PbCaO2 in Pmma
functional: r²SCAN
hole mass (harmonic mean over directions): 0.356 m_e

Al4GaP5 in Imm2
functional: r²SCAN
remark: doubtful
electron effective mass: 0.33 m_e

MgSnN2 (magnesium tin nitride) in I-42d
functional: vdW-DF-cx
computed smallest direct gap: 0.999 eV
measured: MgSnN2 (alloy, Fm-3m): band gap 2.3 eV

D023 hafnium trialuminide, +1.5% (100) biaxial strain
functional: r²SCAN
volume: 17 Å³/atom

Ru3Pd2Ge2Si3 in Cmmm
functional: MACE-MPA-0 (machine-learned potential)
remark: without LO-TO splitting
highest zone-center phonon: 270 cm-1

Sn3SrBa2O9 in Cmmm
functional: MACE-MPA-0 (machine-learned potential)
bulk modulus: 134 GPa

In2ZnSe2Te2 in C2
functional: GGA-PBEsol
electron effective mass: 0.09 m_e

Pb2InAgLi4 in R-3m
functional: LDA (VWN)
density of states within about 0.2 eV of the Fermi level: 0.326 states/eV per atom

SrC2N2Se2 in C2/c, at the lattice parameters of SrC2N2S2
functional: GGA-PBEsol
electron effective mass: 1.34 m_e

VTi2TaSi4 in Pmm2
functional: GGA-PBEsol
density of states within about 0.2 eV of the Fermi level: 0.585 states/eV per atom

Ni3PtCo3Fe in Pmm2, uniaxial [010] strain of +2.4%
functional: GGA-PBEsol
longest distance from Co to its first shell of neighbours: 2.617 Å
mean transverse strain: -0.551 %

MgGe2HfO5 in P3m1
functional: rVV10
density: 5.150 g/cm³
mean distance to the nearest neighbour: 2.048 Å
lattice constant a: 3.252 Å
lattice constant c: 15.07 Å
mean distance from the Mg site to its 3 nearest neighbours: 1.884 Å